{"formula": "GaAlInP3", "sg": "P3m1", "xc": "DFT-PBEsol", "calculated band-gap energy [eV]": 1.06}
{"formula": "L10 NiPt", "sg": "P4/mmm", "xc": "DFT-PBEsol", "lattice parameter a [Å]": 2.682, "c lattice constant [Å]": 3.567, "calculated density [g/cm^3]": 16.43, "nearest-neighbor distance averaged over all atoms [Å]": 2.603}
{"formula": "Pb2FeBiO6", "sg": "#225", "case": "7.5 GPa", "xc": "DFT-PBEsol", "remark": "not the ground state", "DOS within ~0.2 eV of EF [states/eV per atom]": 0.275, "spin polarization around the Fermi energy [%]": -78.01, "largest local magnetic moment (spin contribution) [Bohr magnetons]": 2.260}
{"formula": "CsICl2 (cesium dichloroiodide)", "sg": "#166", "case": "under +4.5% shear between [0001] and [1-100]", "xc": "GW (G0W0@PBE)", "calculated band-gap energy [eV]": 4.40}
{"formula": "rock-salt lanthanum nitride", "xc": "DFT-PBE", "GH [GPa]": 67.39, "VRH-averaged elastic modulus E [GPa]": 170.9, "single-crystal elastic constant C11 [GPa]": 205.0, "single-crystal elastic constant C12 [GPa]": 81.69, "single-crystal elastic constant C44 [GPa]": 71.52, "Voigt-Reuss-Hill Poisson ratio ν_VRH": 0.268}
{"formula": "Cs2Ag2CrO4", "sg": "C2/m", "xc": "PBE+U", "calculated E_CBM − E_VBM over the mesh k-points only (may exceed the true Eg, taken as 0 if below 0.1 eV) [eV]": 0.00}
{"formula": "CsCaIBr2", "sg": "#123", "xc": "PET-OMAD-S (machine-learned potential)", "lowest Γ-point phonon frequency excluding acoustic modes (imaginary reported as negative) [1/cm]": -26.03}
{"formula": "GeSi3C6", "sg": "#8", "case": "(010) biaxial strain, ε = +2.4%", "xc": "DFT-r2SCAN", "lattice parameter a [Å]": 16.76, "length of lattice vector b [Å]": 2.724, "c lattice constant [Å]": 4.520, "calculated density [g/cm^3]": 3.799, "nearest-neighbor distance averaged over all atoms [Å]": 1.739, "shortest C–neighbor distance in the first coordination shell [Å]": 1.562}
{"formula": "MgZn3O4", "sg": "#156", "case": "(10-10) biaxial strain, ε = -1.5%", "xc": "vdW-DF-C09", "average electron effective mass [m0]": 0.20}
{"formula": "HfWO5", "sg": "#31", "case": "ε_[100] = -1.2%, uniaxial", "xc": "PET-OMat-S (machine-learned potential)", "volume per atom [A^3/atom]": 14.5}
{"formula": "InGaAl2N4", "sg": "P-42m", "xc": "DFT-PBEsol", "volume per atom [A^3/atom]": 11.8}
{"formula": "ZrHfN", "sg": "#31", "xc": "DFT-r2SCAN", "remark": "doubtful: it includes the strain energy of another functional's geometry", "formation energy [eV per atom]": -1.42}
{"formula": "delafossite AgInO2", "sg": "R-3m", "measured": "volume 14.63 Å³/atom (diffraction)", "xc": "DFT-r2SCAN", "volume per atom [A^3/atom]": 14.8}
{"formula": "TiPd2Zn", "sg": "#123", "case": "(001) biaxial strain, ε = +2%", "xc": "DFT-PBEsol", "volume per atom [A^3/atom]": 14.9}
{"formula": "1T-hafnium disulfide", "sg": "#164", "case": "(0001) biaxial strain, ε = -3.6%", "measured": "unstrained HfS2 (CdI2 type, P-3m1): static permittivity 20.5 (in the basal plane, 298 K, from oscillator fit to reflectance, infrared reflectance)", "xc": "PBE+D3(BJ)", "εs": 34.3}
{"formula": "NiHg4", "sg": "#229", "xc": "rev-vdW-DF2", "volume per atom [A^3/atom]": 23.1}
{"formula": "GeSi2O6", "sg": "#21", "case": "ε_[001] = +0.5%, uniaxial", "xc": "DFT-r2SCAN", "volume per atom [A^3/atom]": 14.5}
{"formula": "Sb2Te3 (antimony telluride)", "case": "atomically thin sheet", "xc": "DFT-HSE06", "CBM depth below vacuum [eV]": 4.09}
{"formula": "ZrTiO4 (zirconium titanate)", "sg": "#11", "case": "3 GPa", "xc": "DFT (LDA)", "remark": "doubtful: the cell's symmetry or starting geometry may have kept it from a lower structure", "direction-averaged hole mass mh (harmonic mean) [m0]": 2.432}
{"formula": "Cr3C2N", "sg": "#189", "xc": "DFT-PBE", "remark": "doubtful", "lattice parameter a [Å]": 4.678, "c lattice constant [Å]": 2.595, "calculated density [g/cm^3]": 6.551, "nearest-neighbor distance averaged over all atoms [Å]": 2.025, "shortest Cr–neighbor distance in the first coordination shell [Å]": 2.021, "first-shell Cr bond distance (max.) [Å]": 2.032}
{"formula": "TiWB3", "sg": "#63", "xc": "SevenNet-0 (machine-learned potential)", "lowest Γ-point phonon frequency excluding acoustic modes (imaginary reported as negative) [1/cm]": 52.67}
{"formula": "monoclinic cesium dihydrogen phosphate", "sg": "#11", "case": "under +1.12% shear between [001] and [010]", "xc": "DFT-PBEsol", "nearest-neighbor distance averaged over all atoms [Å]": 1.470, "shortest P–neighbor distance in the first coordination shell [Å]": 1.517, "first-shell P bond distance (max.) [Å]": 1.575}
{"formula": "ZrHfO4", "sg": "#123", "case": "15 GPa", "xc": "MACE-MPA-0 (machine-learned potential)", "lowest Γ-point phonon frequency excluding acoustic modes (imaginary reported as negative) [1/cm]": -143.8}
{"formula": "NaFeN", "sg": "#186", "case": "+1% (10-10) biaxial strain, out-of-plane dimension fixed", "xc": "PET-OMat-S+D3(BJ) (machine-learned potential)", "remark": "without LO-TO splitting", "highest Γ-point phonon frequency [1/cm]": 622}
{"formula": "Bi5SbTe9", "case": "atomically thin sheet", "xc": "DFT-PBE", "average electron effective mass [m0]": 0.09}
{"formula": "TiNbMo2", "sg": "C2/m", "xc": "DFT-PBE", "lattice parameter a [Å]": 5.632, "length of lattice vector b [Å]": 8.830, "c lattice constant [Å]": 2.827, "calculated density [g/cm^3]": 8.421, "nearest-neighbor distance averaged over all atoms [Å]": 2.724, "conventional unit cell angle β [deg]": 111.1}
{"formula": "Ba2MnSnO6", "sg": "#164", "case": "ε_[0001] = +1%, uniaxial", "xc": "DFT-PBE", "mean transverse normal strain [%]": -0.095}
{"formula": "SnReS2Se2", "case": "sheet", "xc": "DFT-PBE", "remark": "doubtful", "WF [eV]": 5.15}
{"formula": "RbLiCd2Cl6", "sg": "#123", "case": "3 GPa", "xc": "BLYP", "average electron effective mass [m0]": 0.26}
{"formula": "K3BaSe2Cl", "sg": "P4/mmm", "xc": "DFT-PBEsol", "remark": "doubtful", "εs": 9.6}
{"formula": "AlB5P6", "sg": "Cm", "case": "+1.6% uniaxial strain along [100], other dimensions held", "xc": "DFT-PBE", "calculated lowest direct bandgap [eV]": 1.504}
{"formula": "cubic BAs", "sg": "F-43m", "measured": "a = 4.777 Å (cubic, 298 K), density 5.22 g/cm³ (zincblende, 300 K)", "xc": "DFT-PBE", "lattice parameter a [Å]": 4.820, "calculated density [g/cm^3]": 5.087, "nearest-neighbor distance averaged over all atoms [Å]": 2.087}